First-principles data

Q: What does PET-OMAD-S (machine-learned potential) give for Sc5Ga2N7 (C2/m)?
A: The lowest zone-centre optic mode frequency (negative when imaginary) is 112.3 cm^-1.

Q: What does GGA-PBEsol give for InAlSb₂ (P-4m2, #115) ([001] axis strained uniaxially by +1.6%)?
A: The mean transverse strain ε_trans is -0.534 %.

Task: estimate the GGA-PBE result for KAsO₂ (R-3m, #166).
Answer: crystal density 4.119 g cm⁻³, nearest-neighbor distance averaged over all atoms 2.361 angstrom, lattice parameter a 3.325 angstrom, c lattice constant 18.45 angstrom and mean bond length between the As site and its 6 nearest neighbours 2.245 angstrom

Task: estimate the r²SCAN result for V2NbN3 (P-6) (+2.25% biaxial strain in the (0001) plane).
Answer: average volume per atom 10.5 Å^3/atom

Task: estimate the GGA-PBE result for Co₅PdNi (Cm, #8).
Answer: average volume per atom 11.6 Å^3/atom

Task: estimate the TPSS result for CrNiP2 (P-3m1).
Answer: theoretical energy band gap 0.00 eV

Task: estimate the GGA-PBE result for Y₃V₃Tl₂C₂ (P-4m2, #115) (remark: doubtful).
Answer: average volume per atom 18.9 Å^3/atom

Task: estimate the HSE result for PbZrO₃ (P4mm, #99).
Answer: theoretical Eg^dir 3.745 eV

Task: estimate the r²SCAN result for Pb4CI4 (I4/mmm).
Answer: density of states N(E) averaged over approximately EF ± 0.2 eV 0.325 states/eV per atom

Q: What does HSE06@PBE give for Y3TlZnP4 (P-43m) (+1.6% biaxial strain in the (001) plane)?
A: The theoretical Eg^dir is 2.188 eV.

Q: What does GGA-PBE give for TaWRu₂ (Pmmm, #47)?
A: The crystal density is 15.16 g cm⁻³, the nearest-neighbor distance averaged over all atoms is 2.748 angstrom, the lattice parameter a is 2.926 angstrom, the b-axis lattice constant is 3.658 angstrom, the c lattice constant is 5.800 angstrom and the mean bond length between the W site and its 14 nearest neighbours is 2.921 angstrom.

Task: estimate the PBEsol+D3(BJ) result for zinc-blende AlAs (F-43m, #216).
Answer: average volume per atom 22.6 Å^3/atom
In experiments on it, the volume is 22.67 Å³/atom (diffraction).

Task: estimate the GGA-PBE result for δ3-MoN ((0001) biaxial strain, ε = -1%).
Answer: theoretical energy band gap 0.00 eV
Experimentally, unstrained MoN (hexagonal, ordered, P63mc) has a band gap of 0 eV (a metal, no gap).

Q: What does PET-OMat-S (machine-learned potential) give for FeCoB (Ima2, #46) ((001) biaxial strain, ε = -2%)?
A: The energy relative to the unstrained structure is 9.755 meV atom⁻¹ and the average in-plane stress (tensile positive) is -8.811 GPa.

Q: What does HSE06@PBE give for AlF3 (Pm-3m)?
A: The theoretical energy band gap is 9.99 eV.
Experiment gives AlF3 (R-3c) a band gap of 11.0 eV (approximate value).

Q: What does r²SCAN give for HfSnS₃O (Cm, #8) (uniaxial [010] strain of +3.6%, laterally clamped)?
A: The theoretical energy band gap is 0.80 eV.